[PBEsol, harmonic] monoclinic Sr3WO6 [P21/c]: lowest Γ-point optical phonon frequency (PBEsol, negative if imaginary) = 67 cm^-1, ω_max(Γ) (PBEsol, no NAC) = 784 cm^-1, min ω_ph(q) over cell-doubling q (PBEsol, < 0 if imaginary) = -12 cm^-1, ω_max (PBEsol phonons) = 785 cm^-1
[HSE06] tetragonal ZrMoO4 [I41/amd]: calculated E_g^dir = 3.22 eV, calculated E_g^SOC = 3.12 eV
[r2SCAN] rhombohedral AuTa11N12 [R32]: formation energy per atom = -1.08 eV atom⁻¹
[HSE06] Ga4GeSb2Te [I-42m]: calculated E_g^dir = 0.79 eV, calculated E_g^SOC = 0.57 eV, D_calc = 5.39 g cm⁻³, energy above the convex hull of competing phases = 6 meV/atom
[r2SCAN] cubic CdIn2S4: minimum anti-site pair energy = 0.48 eV
[r2SCAN] trigonal TiNbGaC [P-3m1]: magnetic moment per atom = 0.00 Bohr magnetons per atom
[r²SCANh] Sr24CrW7O48 [P-1]: magnetic moment per atom = 0.00 Bohr magnetons per atom
[r²SCAN+rVV10] RbAs [P212121]: D_calc = 3.94 g cm⁻³, energy above the convex hull of competing phases = -22 meV/atom, cohesive energy per atom = 2.52 eV atom⁻¹
[r²SCAN+rVV10] Cs2Se3 [Cmc21]: volume per atom = 37.1 Å³ per atom; vs experiment: volume = 37.86 Å³/atom (diffraction)
[r2SCAN] orthorhombic Co6Ge2B [Amm2], (102)-oriented surface: r2SCAN energy change on adsorption of H2O without dissociation = -0.47 eV
[r2SCAN] orthorhombic FeGaGe [Fmmm]: formation energy per atom = 0.03 eV atom⁻¹
[r²SCAN+rVV10] trigonal Li5Cu2Ge2 [P-3m1]: B_0 = 46 GPa
[r²SCAN+rVV10] Mo3Se4 [P63/m]: formation energy per atom = -0.47 eV atom⁻¹
[the study of doping limits (r²SCAN, against HSE06's band edges)] trigonal Ca4Ta2O9 [P-3c1]: n-type dopability limit below the conduction-band minimum (CBM) = 1.13 eV, p-type doping limit relative to the valence band maximum = 1.55 eV
[r2SCAN] monoclinic BaS2 [C2/c]: magnetic moment per atom = 0.00 Bohr magnetons per atom
[r²SCAN+rVV10] monoclinic NbIn31Sn16S16 [P2]: volume per atom = 30.4 Å³ per atom